{"compound": "VTi3Si4", "space_group": "Pmmm, #47", "method": "PBEsol", "lattice constant a [Å]": 3.501, "lattice constant b [Å]": 4.182, "lattice constant c [Å]": 7.518, "density [g/cm³]": 4.630, "mean distance to the nearest neighbour [Å]": 2.556, "shortest distance from Si to its first shell of neighbours [Å]": 2.539}
{"compound": "Ag2Ba2CTe", "space_group": "P-6m2, #187", "method": "PBEsol", "lattice constant a [Å]": 4.494, "lattice constant c [Å]": 9.055, "density [g/cm³]": 6.604, "mean distance to the nearest neighbour [Å]": 2.788}
{"compound": "CdAs", "space_group": "Pbca, #61", "method": "PBE", "lattice constant a [Å]": 6.095, "lattice constant b [Å]": 7.922, "lattice constant c [Å]": 8.161, "density [g/cm³]": 6.315, "mean distance to the nearest neighbour [Å]": 2.576, "shortest distance from Cd to another atom [Å]": 2.672, "expt.": "a = 5.993, b = 7.819, c = 8.011 Å (powder, X-ray diffraction, on the paper's own axes), density = 6.63 g/cm³ (orthorhombic)"}
{"compound": "MoAlN2", "space_group": "P-3m1, #164", "system": "at 1.5 GPa", "method": "PBEsol", "lattice constant a [Å]": 2.818, "lattice constant c [Å]": 5.264, "density [g/cm³]": 6.922, "mean distance to the nearest neighbour [Å]": 2.050, "shortest distance from Mo to its first shell of neighbours [Å]": 2.187, "longest distance from Mo to its first shell of neighbours [Å]": 2.187}
{"compound": "hafnium germanate (HfGeO4)", "space_group": "Pmn2_1, #31", "system": "-1.6% (001) biaxial strain", "method": "PBEsol", "lattice constant a [Å]": 3.772, "lattice constant b [Å]": 6.050, "lattice constant c [Å]": 9.237, "density [g/cm³]": 4.964, "mean distance to the nearest neighbour [Å]": 1.825, "shortest distance from Hf to its first shell of neighbours [Å]": 1.910}
{"compound": "Ni3RuSi8", "space_group": "Cmmm, #65", "method": "PBEsol", "lattice constant a [Å]": 7.739, "lattice constant b [Å]": 10.86, "lattice constant c [Å]": 3.841, "density [g/cm³]": 5.160, "mean distance to the nearest neighbour [Å]": 2.345, "shortest distance from Ru to its first shell of neighbours [Å]": 2.386}
{"compound": "ordered Zr0.5Ti0.5Si", "space_group": "Pmn2_1, #31", "system": "-0.5% (001) biaxial strain", "method": "PBE", "lattice constant a [Å]": 3.708, "lattice constant b [Å]": 6.739, "lattice constant c [Å]": 5.197, "density [g/cm³]": 4.994, "mean distance to the nearest neighbour [Å]": 2.539, "shortest distance from Si to its first shell of neighbours [Å]": 2.435}
{"compound": "Mn3CdSe4", "space_group": "P3m1, #156", "method": "PBE", "lattice constant a [Å]": 4.254, "lattice constant c [Å]": 13.72, "density [g/cm³]": 4.581, "mean distance to the nearest neighbour [Å]": 2.574, "shortest distance from Se to its first shell of neighbours [Å]": 2.545, "longest distance from Se to its first shell of neighbours [Å]": 2.681}
{"compound": "alpha-SnS", "space_group": "Pnma", "method": "rVV10", "lattice constant a [Å]": 11.52, "lattice constant b [Å]": 4.067, "lattice constant c [Å]": 4.432, "density [g/cm³]": 4.821, "mean distance to the nearest neighbour [Å]": 2.682, "expt.": "a = 11.19, b = 3.98, c = 4.33 Å (295 K, synchrotron powder XRD, on the paper's own axes), density = 5.08 g/cm³ (288 to 298 K)"}
{"compound": "Mo3TaSe8", "space_group": "P-6m2, #187", "system": "-0.8% (0001) biaxial strain", "method": "PBE+D3(BJ)", "lattice constant a [Å]": 3.291, "density [g/cm³]": 7.671, "mean distance to the nearest neighbour [Å]": 2.540, "shortest distance from Se to its first shell of neighbours [Å]": 2.530, "longest distance from Se to its first shell of neighbours [Å]": 2.570, "strain normal to the (0001) plane [%]": 0.224}
{"compound": "Al4Ni3Co", "space_group": "R-3m, #166", "system": "+1.5% (0001) biaxial strain", "method": "PBEsol", "lattice constant a [Å]": 4.094, "lattice constant c [Å]": 19.66, "density [g/cm³]": 5.985, "mean distance to the nearest neighbour [Å]": 2.441, "shortest distance from Co to its first shell of neighbours [Å]": 2.451, "longest distance from Co to its first shell of neighbours [Å]": 2.500}
{"compound": "H4MnO2Br2", "space_group": "C2/m, #12", "method": "r2SCAN", "remark": "not the ground state", "lattice constant a [Å]": 7.773, "lattice constant b [Å]": 8.879, "lattice constant c [Å]": 3.887, "density [g/cm³]": 3.146, "mean distance to the nearest neighbour [Å]": 1.411, "β of the conventional cell [°]": 99.24, "expt.": "density = 3.102 g/cm³ (CoCl2·2H2O type, monoclinic, 298 K, X-ray density)"}